Calculated properties

r2SCAN predicts that the (001) surface of Hf3Sn (space group I4/mmm) has a surface formation energy of 1.68 J m⁻².
r2SCAN gives Sn2Ti5 (space group R-3m) a largest atomic magnetic moment of 0.99 μB, a saturation magnetisation μ_0M_s of 0.00 T, an absolute DOS spin polarization at E_F of 0.00 % and a ferromagnetic stabilization energy relative to the lowest competing magnetic order of -39 meV per magnetic atom.
phonons alone in r2SCAN, at 300 K gives Ti2Si (space group I4/mcm) an electron mean free path λ at 300 K (r2SCAN, with any SOC correction) of 8.9 nm and a ρ_ph(300 K) of 25.65 μΩ·cm.
r2SCAN+rVV10 predicts that BeZn3Te4 (space group I-42m) has a ΔH_f of -0.51 eV atom⁻¹.
r2SCAN, from the optical spectrum predicts that YCo9Si4 (space group I4/mcm) has a free-carrier plasma energy of 2.45 eV.
r2SCAN+rVV10 predicts that CdAg2GeS4 (space group I-4) has a net magnetic moment μ of 0.00 μ_B/atom.
r2SCAN predicts that Ti3ScN4 (space group R-3m) has a cell volume per atom of 9.9 A^3/atom.
r2SCAN predicts that GaY3Li (space group Cmcm) has a cell volume per atom of 29.2 A^3/atom.
r2SCAN gives TlAlF4 (thallium tetrafluoroaluminate) (space group C2/c) a ΔH_f of -3.26 eV atom⁻¹.
HSE06+D3 predicts that Cu2ZnSiSe4 (copper zinc silicon selenide) (space group Pmn2_1) has a calculated band gap E_g of 1.86 eV. As measured, it has a band gap of 2.35 eV (roughly, a direct gap, at room temperature, by electrolyte electroreflectance, on a single crystal).
Boltzmann equation in the hybrid HSE06 gives InMg2BiN4 (space group Pmn2_1) a wave-like tunneling fraction of κ_L at 300 K from the Boltzmann transport equation with HSE06 of 0.26 %, a κ_L,max/κ_L,min at 300 K (HSE06, BTE) of 1.69, a lowest directional lattice thermal conductivity at 300 K from the Boltzmann transport equation with HSE06 of 34.75 W/m-K, a HSE06-BTE average phonon linewidth normalized by frequency at 300 K of 0.42 %, a HSE06-BTE ⟨κ_l⟩ at 300 K of 44.94 W/m-K and an average lattice thermal conductivity at 300 K for a grain size of 20 nm (HSE06) of 5.87 W/m-K.
r2SCAN predicts that the Al2Cu5Pd(201) surface (space group Pbam) has a WF of 4.84 eV.
r2SCAN predicts that Li2CN2 (space group I4/mmm) has a net magnetic moment μ of 0.00 μ_B/atom.
r2SCAN gives the (11-26) surface of MgZrO3 (space group R3c) a surface formation energy of 1.78 J m⁻².
DD-RSH-CAM with spin-orbit coupling predicts that GaCaGeH (space group P3m1) has a calculated band gap E_g of 0.79 eV.
r2SCAN+rVV10 predicts that Al3Si (space group Pm-3m) has a ΔH_f of 0.15 eV atom⁻¹.